Mg3Sb2 (space group P-3m1) by r2SCAN+rVV10 -> volume 25.9 Å³ per atom [experiment: volume 26.18 Å³/atom (diffraction)]
orthorhombic CrMnCl4 (space group Fdd2) by r2SCAN+U -> enthalpy of formation -1.47 eV atom⁻¹
triclinic Fe4Br2Cl13 (space group P-1) by r2SCAN+rVV10 -> density 2.97 g cm⁻³, energy relative to competing phases 66 meV atom⁻¹, cohesive energy 3.01 eV atom⁻¹
orthorhombic PtTm3 (space group Pnma) by r²SCAN -> volume 26.0 Å³ per atom
hexagonal InCoO3 (space group P6_3mc) by r2SCAN+U -> magnetic moment 0.00 μ_B/atom
NaMg2InS4 (space group I-42m) by r²SCAN -> enthalpy of formation -1.34 eV atom⁻¹
monoclinic NiNaF4 (space group C2) by r2SCAN+U -> volume 12.4 Å³ per atom
monoclinic FeMn3AsSe3 (space group Cm) by r²SCAN -> magnetic moment 0.00 μ_B/atom
tetragonal HfK4S4 (space group P-42_1c) by r2SCAN+rVV10 -> volume 30.2 Å³ per atom
trigonal HfZnN2 (space group P3m1) by GGA-PBE -> volume 12.3 Å³ per atom
Mn3Re2O12 (space group R-3) by r²SCAN -> volume 10.4 Å³ per atom
HoScO3 (space group Pnma) by GGA-PBE -> enthalpy of formation -3.54 eV atom⁻¹
orthorhombic FeMnZr (space group Imma) by r²SCAN -> enthalpy of formation -0.13 eV atom⁻¹
NbBeB (space group P63/mmc) by GGA-PBE -> G-modulus 210.3 GPa, E 482 GPa
orthorhombic W2TaGeC (space group Cmcm) by r²SCAN -> magnetic moment 0.00 μ_B/atom
Magnéli phase V3O5 (space group P2/c) by HSE06 -> max. atomic moment 1.49 μB, saturation magnetization 0.14 T, ferromagnetic stabilization energy relative to the lowest competing magnetic order -4 meV per magnetic atom [experiment: ordered moment 1.28 μB (for V, 1.5 K, neutron powder diffraction)]